Crystal	Space group	Theory	V/N [A^3/atom]	experiment
ThGeI6	P-31m	r²SCAN+rVV10	43.3	-
CaMg9Pd3	C2/m	DFT (r2SCAN)	20.3	-
NaLi2Sc3S6	C2/m	DFT (r2SCAN)	18.8	-
Rb2CuNiO4	Fdd2	r²SCAN+U	21.1	-
C18H15ClN2O2S	P-1	r²SCAN+rVV10	10.4	-
Na2InAlTe4	I-4	r²SCAN+rVV10	35.0	-
HgIrBr6	C2/m	r²SCAN+rVV10	28.6	-
Rb4La3ScSe8	R-3m	r²SCAN+rVV10	32.1	-
La7Ir5In6Ge3	P-6	DFT (r2SCAN)	24.3	-
ScFeGa	C2/m	DFT (r2SCAN)	16.6	-
Ti3Se	P4_2/n	DFT (r2SCAN)	16.2	-
CaMgAuIn	C2/m	DFT (r2SCAN)	23.8	-
Ti2Nb3Sn2	C2/m	DFT (r2SCAN)	18.6	-
Ta5Mn4Ru	P4/mmm	DFT (r2SCAN)	14.4	-
Sc5ZrRu6	Immm	DFT (r2SCAN)	16.4	-
VPd5Au6	Cmmm	DFT (r2SCAN)	16.1	-
CmAsO4	I41/a	DFT (r2SCAN)	12.6	-
La2Rh4CuSb3	P-4m2	DFT (r2SCAN)	20.7	-
TiMo3Mn2B4	Amm2	DFT (r2SCAN)	10.7	-
Mg4Pt2Ag3	C2/m	DFT (r2SCAN)	16.8	-
Ta2Nb3Au	P4/mmm	DFT (r2SCAN)	17.9	-
YMg5In6	Immm	DFT (r2SCAN)	23.2	-
Hf4Ru2In5	P2/m	DFT (r2SCAN)	20.9	-
KFeSiO4	P63	r²SCAN+U	15.4	-
Zr4TaAl3	I4/mcm	DFT (r2SCAN)	19.9	-
CaAu10Bi	Pmmm	DFT (r2SCAN)	20.7	-
Ba3Nb2S7	I4/mmm	r²SCAN+rVV10	24.6	-
Cs2CuBr4	Pnma	r²SCAN+rVV10	36.1	volume = 37.30 Å³/atom (diffraction)
Ba9Sc2Si6O24	R-3	DFT (r2SCAN)	15.1	-
Sc2TiRu5Si2	P4/mbm	DFT (r2SCAN)	15.0	-
LaFeSiN	P4/nmm	DFT (r2SCAN)	15.6	-
YCoRh2Ga4	R-3m	DFT (r2SCAN)	15.9	-